Ca2ZnN2 (I4/mmm): theory against experiment

Lattice constant c: expt.: 12.658 Å | calculated: r2SCAN 12.56 Å; PBEsol 12.46 Å; PBE 12.59 Å
Volume: expt.: 16.26 Å³/atom (diffraction) | calculated: HSEsol 15.62 Å³/atom; PBE 16.29 Å³/atom; HSE06 16.06 Å³/atom; LDA 15.16 Å³/atom; TPSS 16.19 Å³/atom; optB88-vdW 15.96 Å³/atom; SevenNet-l3i5 (machine-learned potential) 16.35 Å³/atom; SevenNet-0 (machine-learned potential) 16.36 Å³/atom; r2SCANh 15.93 Å³/atom; PET-OMat-S (machine-learned potential) 16.36 Å³/atom; r2SCAN 15.95 Å³/atom; vdW-DF-C09 15.65 Å³/atom; PBE+D3(BJ) 15.76 Å³/atom; PBEsol 15.7 Å³/atom
Lattice constant a: expt.: 3.583 Å (diffraction) | calculated: PBE 3.595 Å; r2SCAN 3.578 Å; PBEsol 3.55 Å
Band gap: expt.: 1.6 eV (crystalline Ca2ZnN2, powder) | calculated: GLLB-SC 2.37 eV; HSE06 1.65 eV; optB88-vdW 0.72 eV; r2SCANh 1.62 eV; LDA 0.65 eV; mBJ 1.66 eV; HSEsol 1.60 eV; GW (G0W0 from r2SCAN) 1.90 eV; GW (G0W0 from PBEsol) 1.59 eV; PBEsol 0.66 eV; r2SCAN 1.01 eV; GW (G0W0 from PBE) 1.51 eV; PBE 0.75 eV; vdW-DF-cx 0.74 eV
Formation energy: expt.: -379 kJ/mol, or -0.785 eV/atom (formation enthalpy, 298 K, calorimetry); -378.9 kJ/mol, or -0.7854 eV/atom (formation enthalpy, powder, high-temperature oxide melt drop solution calorimetry) | calculated: PBE -0.699 eV/atom; PET-OMat-S (machine-learned potential) -0.758 eV/atom; PBEsol+D3(BJ) -1.116 eV/atom; PBE+D3(BJ) -0.778 eV/atom; the RPA on formation and cohesion (on PBEsol's orbitals) -0.75 eV/atom; PET-MAD-S 1.6 (machine-learned potential) -0.893 eV/atom; LDA -1 eV/atom; SevenNet-l3i5 (machine-learned potential) -0.741 eV/atom; the RPA on formation and cohesion (on PBE's orbitals) -0.75 eV/atom; PBEsol+D3 -1.073 eV/atom; r2SCAN+rVV10 -0.911 eV/atom; r2SCAN -0.869 eV/atom; PBEsol -0.808 eV/atom; HSE06 -0.67 eV/atom
Direct gap: expt.: 1.9 eV (smallest direct gap, crystalline Ca2ZnN2, powder) | calculated: GLLB-SC 2.51 eV; PBE 1.01 eV; GW (G0W0 from r2SCAN) 2.30 eV; HSEsol 1.98 eV; r2SCAN 1.37 eV; PBEsol 1.01 eV; PBEsol+D3 0.92 eV; mBJ 1.90 eV; PBE+D3(BJ) 1.09 eV; LDA 1.01 eV; evGW0 from r2SCAN 2.44 eV; GW (G0W0 from PBE) 1.97 eV; HSE06 1.97 eV; GW (G0W0 from PBEsol) 1.92 eV